{"formula": "chalcopyrite GeP₂Zn", "xc": "DFT-r2SCAN", "band gap pressure coefficient [meV/GPa]": -15.6, "calculated volume deformation potential of the band gap a_V [eV]": 1.32, "calculated direct-gap volume deformation potential a_V [eV]": 2.08, "B [GPa]": 84.5, "observed": "bulk modulus = 79 GPa (energy-dispersive x-ray diffraction in a diamond anvil cell)"}
{"formula": "Co4NiPt", "sg": "Pmmm", "xc": "DFT-r2SCAN", "occupation n_3d per Co atom": 7.7, "centroid of the occupied Co 3d PDOS (E_F = 0) [eV]": -2.87, "occupation n_3d per Ni atom": 8.8, "centroid of the occupied Ni 3d PDOS (E_F = 0) [eV]": -2.44, "occupation n_5d per Pt atom": 9.0, "centroid of the occupied Pt 5d PDOS (E_F = 0) [eV]": -4.10}